First-principles data

* GeTi<sub>3</sub>O<sub>8</sub> (C222, #21): optB88-vdW atomic volume 11.5 Å3/atom
* SnPb<sub>7</sub>S<sub>2</sub>Se<sub>6</sub> (Pm, #6): rev-vdW-DF2 atomic volume 28.5 Å3/atom
* YScN<sub>2</sub> (Cm, #8): PET-OMat-S (machine-learned potential) atomic volume 13.2 Å3/atom
* zinc-blende lithium bromide: PBE+D3(BJ) atomic volume 24.5 Å3/atom; vs measured: LiBr (Fm-3m): volume 20.81 Å³/atom (diffraction)